DFT results

At the r²SCAN level, antiperovskite SnSr₃O shows a lattice constant a of 5.147 Å, a density of 4.842 g/cm³ and a mean distance to the nearest neighbour of 2.787 Å. Measurements on SnSr3O (Pm-3m) find a = 5.138 Å (cubic antiperovskite, X-ray diffraction) and a density of 4.78 g/cm³ (perovskite type).

According to r²SCAN, Hg₄CdZnS₂Se₄ (Cm) (+4.5% biaxial strain in the (100) plane, other dimensions held) has an energy relative to the unstrained cell of 36.99 meV/atom and a mean in-plane stress, positive in tension of 4.481 GPa.

According to rev-vdW-DF2, In₂Mg₂Se₃Te₂ (P3̄m1) has an energy of formation of -0.74 eV per atom.

According to PBEsol, AuSbAs (P2₁3) (at 4 GPa) has a volume of 21.4 Å³ per atom.

According to r²SCAN, alpha-WB (I41/amd) (+1% biaxial strain in the (110) plane) has a density of states within about 0.2 eV of the Fermi level of 0.288 states/eV per atom, an energy relative to the unstrained cell of 4.738 meV/atom and a mean in-plane stress, positive in tension of 7.279 GPa.

At the WC level, chalcopyrite MgGeAs₂ (at 2 GPa) shows a volume of 24.4 Å³ per atom.

At the PBEsol level, ZnAuRhNb (I4̄m2) shows a density of 12.56 g/cm³, a mean distance to the nearest neighbour of 2.775 Å, a lattice constant a of 3.934 Å, a lattice constant c of 7.826 Å and a mean distance from the Nb site to its 12 nearest neighbours of 2.777 Å.

According to r²SCAN, Pt₅IrWTa (Amm2) has a density of states within about 0.2 eV of the Fermi level of 0.578 states/eV per atom, a shear modulus (Hill average) of 110.2 GPa, a Young's modulus (Hill average) of 294.9 GPa, a Poisson's ratio (Hill average) of 0.338, a longitudinal speed of sound in a polycrystal of 4.650 km/s and a transverse speed of sound in a polycrystal of 2.303 km/s.

At the r2SCANh level, Sr₃SiO (Imma) (+0.5% biaxial strain in the (100) plane) shows a theoretical band gap of 0.76 eV. In experiments on Sr3SiO (Pnma), the optical gap is 0.84 eV (from a Tauc plot for a direct gap, at room temperature, by diffuse reflectance, on a pressed powder).

At the MACE-MPA-0 (machine-learned potential) level, Al₅P₂As₂Sb (C2) (remark: without LO-TO splitting) shows a top optical phonon of 387 cm⁻¹.

According to B3LYP, ScAuO₂ (R3̄m) (on the lattice of AgScO2) has an elastic constant C44 of 28.27 GPa, a Poisson's ratio (Hill average) of 0.329, a longitudinal speed of sound in a polycrystal of 5.081 km/s, a transverse speed of sound in a polycrystal of 2.564 km/s and an elastic Debye temperature of 353.1 K.

According to HSE06, Ta4AuHgC2 (P-6m2) has a density of states within about 0.2 eV of the Fermi level of 0.310 states/eV per atom.